At the rev-vdW-DF2 level, InGaSe2Te (P3m1) shows a volume of 25.5 Å³/atom.
At the DFT (PBE) level, orthorhombic CoNiPdRu (Pmmm) (-1.5% biaxial strain in the (001) plane) shows a volume of 12.8 Å³/atom.
According to DFT (PBEsol), B4N3P (Pmm2) has a volume of 7.2 Å³/atom.
At the PBE+D3(BJ) level, trigonal Bi$_{6}$SeTe$_{5}$ (P3m1) (-3% biaxial strain in the (0001) plane) shows a volume of 32.0 Å³/atom.
At the MACE-MPA-0 (machine-learned potential) level, monoclinic CO$_{6}$Si$_{2}$ (C2) shows a volume of 10.7 Å³/atom.
According to GFN1-xTB (tight binding), rhombohedral ordered Si$_{0.5}$Ge$_{0.5}$ (R$\bar{3}$m) (+2% uniaxial strain along [11-20]) has a volume of 23.2 Å³/atom.
According to r2SCAN meta-GGA, erniggliite (As$_{2}$S$_{6}$SnTl$_{2}$) (-2.4% biaxial strain in the (0001) plane) has a volume of 25.3 Å³/atom. Measurements on unstrained As2S6SnTl2 (P-3) find a volume of 25.17 Å³/atom (diffraction).
According to PET-OMat-S (machine-learned potential), anhydrite (calcium sulfate) (Cmcm) (-2.4% biaxial strain in the (001) plane) has a volume of 12.7 Å³/atom. When unstrained CaSO4 (Cmcm) is measured, the volume is 12.76 Å³/atom (diffraction).
According to MACE-MPA-0 (machine-learned potential), indium antimonide-IV (Cmcm) (remark: doubtful: it relaxed to a cell whose proportions differ from the given one's by over 8%) has a volume of 29.4 Å³/atom. Experimentally, InSb (F-43m) has a volume of 34.12 Å³/atom (diffraction).
At the DFT (PBE) level, tetragonal ordered Sc$_{0.8}$In$_{0.2}$N (I4/mmm) shows a volume of 11.9 Å³/atom.
According to DFT (PBE), orthorhombic Ag$_{2}$SrTe$_{4}$Zr (Cmm2) has a volume of 32.8 Å³/atom.
According to DFT (PBE), rhombohedral Co$_{3}$IrSi$_{4}$ (R3) (+1% uniaxial strain along [0001]) has a volume of 11.7 Å³/atom.